Computed values

rhombohedral ordered HgS₀.₅Se₀.₅ [R3m], R3m order with 50% unlike pairs by DFT-PBEsol => calculated energy band gap 0.00 eV
RuPdSi [P4/nmm] by DFT-PBEsol => ΔE_f -0.34 eV atom⁻¹
monoclinic ordered TaPtS₃Te₀.₅Se₀.₅ [Cm] by PET-OMAD-S (machine-learned potential) => ΔE_f -0.64 eV atom⁻¹
trigonal Al1 Ni4 Zn1 Zr2 [P-3m1] by DFT (LDA) => average volume per atom 13.7 Å³ per atom
tetragonal ordered NaIn₀.₅Al₀.₅Te₂ [I-4] by DFT-PBEsol => bulk modulus B 20 GPa
triclinic Cd3 Pb1 S2 Se2 [P1], P1 order with 50% unlike pairs by DFT-PBEsol => ΔE relative to the Cm ordered structure (64% unlike pairs) 12.04 meV per atom
triclinic C₈H₅ClN₂O₆ [P-1] by rVV10 => cell parameter a 4.783 Å, b 9.405 Å, c 11.28 Å, D_calc 1.788 g/cm³, mean nearest-neighbour distance 1.239 Å; vs lab value: a = 4.858, b = 9.444, c = 11.369 Å (single crystal, 93 K, single-crystal X-ray diffraction, on the paper's own axes)
tetragonal Al1 O4 Pt1 [P-42₁m] by DFT-PBEsol => electronic DOS in a window of about ±0.4 eV centered on the Fermi energy 0.448 states/eV per atom, energy relative to the I41md ordering 4.264 meV per atom
CaIrO3 [P6322], +1% biaxial strain in the (0001) plane by r²SCAN+SOC => electronic DOS in a window of about ±0.2 eV centered on the Fermi energy 0.347 states/eV per atom, strain energy 1.507 meV per atom, mean in-plane stress σ_∥ (positive = tensile) 1.757 GPa
orthorhombic Cr1 Mo6 V1 [Cmmm] by DFT-r2SCAN => cell parameter a 6.206 Å, b 8.739 Å, c 4.378 Å, D_calc 9.491 g/cm³, mean nearest-neighbour distance 2.678 Å
monoclinic O1 Se2 [C2] by HSE06+D3 (remark: doubtful: it relaxed to a cell whose proportions differ from the given one's by over 8%) => Debye temperature Θ_D from the average sound velocity 180.1 K
Ge2SnS3 [Pmmn] by LAK (remark: doubtful: it includes the strain energy of another functional's geometry) => ΔE_f -0.23 eV atom⁻¹
tetragonal Ba2 O6 Pb1 Ti1 [P4/mmm] by MACE-MPA-0 (machine-learned potential) => bulk modulus B 123 GPa
andalusite (Al₂SiO₅), at 8 GPa by DFT-HSE06 => reflectivity R(λ = 589 nm) 5.096 %, refractive index at 589 nm 1.583, Im(ñ) at 589 nm 0.000, refractive index at 193 nm 1.691, Im(ñ) at 193 nm 0.000; vs lab value: Al2SiO5 (andalusite, Pnnm) at ambient pressure: refractive index = 1.63 (at 589 nm, single value listed)
rhombohedral Be2 S7 Zn5 [R3m], +3% biaxial strain in the (0001) plane, other dimensions held by r²SCAN+rVV10 => directional harmonic mean hole mass ⟨1/m_h*⟩⁻¹ 0.586 mₑ, strain energy 18.70 meV per atom, mean in-plane stress σ_∥ (positive = tensile) 5.225 GPa
scheelite LuNbO₄ by DFT-r2SCAN => calculated minimum direct band gap 4.284 eV